DFT results

At the LDA level, TiSSe (P3m1) shows a cell volume per atom of 18.8 Å³ per atom.
At the PBEsol level, Nb3Sb (Pm-3n, #223) (biaxial ε_∥ = +0.8%, (001) plane) shows a cell volume per atom of 18.1 Å³ per atom. As measured, unstrained Nb3Sb (Pm-3n) has a volume of 18.24 Å³/atom (diffraction).
At the LDA level, Cu5NiSn2 (Pmm2, #25) ([001] axis strained uniaxially by +2.4%) shows a cell volume per atom of 13.3 Å³ per atom.
At the LDA level, lonsdaleite (C) (P63/mmc, #194) shows a cell volume per atom of 5.6 Å³ per atom. As measured, C (P63/mmc) has a volume of 5.56 Å³/atom (diffraction).
According to PBEsol, WMoIrO9 (P4mm, #99) (at 12 gigapascals) has a cell volume per atom of 12.8 Å³ per atom.
At the PBE level, BaSr2Nb3O9 (P4/mmm, #123) (biaxial ε_∥ = +1.6%, (110) plane) shows a cell volume per atom of 13.9 Å³ per atom.
According to SevenNet-0 (machine-learned potential), Fe5Pt3Ni2 (P4/mmm, #123) has a cell volume per atom of 12.9 Å³ per atom.
According to PBEsol, CoNiSi4 (R-3m) (-2% uniaxial strain along [11-20]) has a cell volume per atom of 12.6 Å³ per atom.
At the PET-OMat-S (machine-learned potential) level, LiZn2 (P6/mmm, #191) shows a cell volume per atom of 15.4 Å³ per atom.
According to SevenNet-l3i5 (machine-learned potential), FeCoNi (P3m1, #156) ([0001] axis strained uniaxially by -3%) has a cell volume per atom of 10.9 Å³ per atom.
According to PBE, Bi3Sb2Te5 (R-3m, #166) (at 4.5 gigapascals) (remark: doubtful: it relaxed to a cell whose proportions differ from the given one's by over 8%) has a cell volume per atom of 30.7 Å³ per atom.
At the PBEsol level, AgBi2S3Br (P21/m, #11) ([100] axis strained uniaxially by -2.4%) shows a cell volume per atom of 23.1 Å³ per atom.